GGA-PBE gives CsAgO (Cmcm, no. 63) (remark: doubtful: it includes the strain energy of another functional's geometry) a formation enthalpy of -0.7 eV/atom.
SevenNet-0 (machine-learned potential) predicts that Cu₂GaInO₄ (P-3m1, no. 164) has a wavenumber of the lowest-lying optical phonon at the Brillouin zone centre (negative if imaginary) of 33.59 cm-1.
PET-MAD-S 1.6 (machine-learned potential) predicts that Cd₃SbAs (Cmme, no. 67) has a wavenumber of the lowest-lying optical phonon at the Brillouin zone centre (negative if imaginary) of -47.45 cm-1.
PET-MAD-S 1.6 (machine-learned potential) gives Zr₂CN (R-3m, no. 166) a formation enthalpy of -1.6 eV/atom.
RPBE gives Ta₃AlC₂ MAX phase (-1% biaxial strain in the (0001) plane) a mean density of states in a window of roughly ±0.4 eV centred on EF of 0.177 states/eV per atom.
r2SCAN+rVV10 predicts that Ba₄Zr₃PbO₁₂ (Im-3m, no. 229) has a calculated lowest direct band-gap energy E_dir of 3.050 eV.
HSE06 hybrid DFT predicts that Na₂Pb₆BiSbO₁₂ (R-3, no. 148) has a calculated band gap of 2.1 eV.
GGA-PBEsol predicts that ScAl₅N₆ (R3, no. 146) has a stiffness matrix element C33 of 247.1 GPa, a stiffness matrix element C44 of 106.0 GPa, a Voigt-Reuss-Hill Poisson ratio ν_VRH of 0.282, a polycrystalline longitudinal sound velocity of 9.703 km/s, a polycrystalline transverse sound velocity of 5.344 km/s and a θD from elastic constants of 797.7 K.
GGA-PBEsol predicts that SnGeO₄ (Cmmm, no. 65) (+1.2% uniaxial strain along [010]) has a mean atomic volume of 11 Å³ per atom.
CHGNet 0.3.0 (machine-learned potential) predicts that AlB2-type LuB₂ has a wavenumber of the lowest-lying optical phonon at the Brillouin zone centre (negative if imaginary) of 269.5 cm-1.
GGA-PBEsol predicts that TiVMnCu (P4mm, no. 99) has a density of 7.151 g/cm^3, an avg. NN distance rNN of 2.492 angstrom, a unit-cell parameter a of 2.913 angstrom, a cell length c of 5.948 angstrom and an average of the 14 shortest interatomic distances from the Cu site of 2.740 angstrom.
GGA-PBEsol predicts that LaCrGe₃ (P6₃/mmc, no. 194) has a magnetic moment per atom of 0.2 μB/atom. Experiment gives it a saturation moment per atom of 0.24 μB (hexagonal, magnetization).
GGA-PBEsol predicts that Sc₂GaN₃ (Pm, no. 6) has a density of 4.203 g/cm^3, an avg. NN distance rNN of 2.018 angstrom, a unit-cell parameter a of 5.810 angstrom, a unit-cell edge length b of 3.347 angstrom, a cell length c of 8.196 angstrom and an interaxial angle β in the conventional cell of 90.08 deg.
rSCAN gives Ge5Si11 (Pm) (+2% biaxial strain in the (010) plane, other dimensions held) a calculated lowest direct band-gap energy E_dir of 0.640 eV.
GGA-PBE gives a 2D slab of GeSe (+0.8% biaxial strain in its plane) a hole effective mass mh* harmonically averaged over directions of 0.141 m0.
AM05 gives a sheet of ReTe2 a wavenumber of the lowest-lying optical phonon at the Brillouin zone centre (negative if imaginary) of 118.8 cm-1.